Calculated properties

- PtSc₆Se₂ (space group P6̄2m, No. 189): DFT (r2SCAN) volume 20.2 Å³ per atom
- Si₃Nb₄N₇ (space group R3̄m, No. 166), at 6 GPa: DFT-PBEsol volume 9.5 Å³ per atom
- Ta₂Ti₃Zr₃N₂ (space group Fmmm, No. 69): DFT (r2SCAN) volume 16.3 Å³ per atom
- InCuLa (space group P6₃/mmc, No. 194): DFT-PBEsol (remark: doubtful: it relaxed to a cell whose proportions differ from the given one's by over 8%) volume 23.0 Å³ per atom
- AuLaCaSSe₂ (space group Cmcm, No. 63): GAM volume 26.6 Å³ per atom
- U3Si (space group Pm-3m): r²SCAN+SOC volume 19.3 Å³ per atom; vs expt.: volume 20.52 Å³/atom (diffraction)
- Nb₅C₄N (space group R3̄m, No. 166): DFT (r2SCAN) volume 11.2 Å³ per atom
- Mo₃WSe₈ (space group P6̄m2, No. 187), -2% biaxial strain in the (0001) plane: HSE06+D3 volume 19.5 Å³ per atom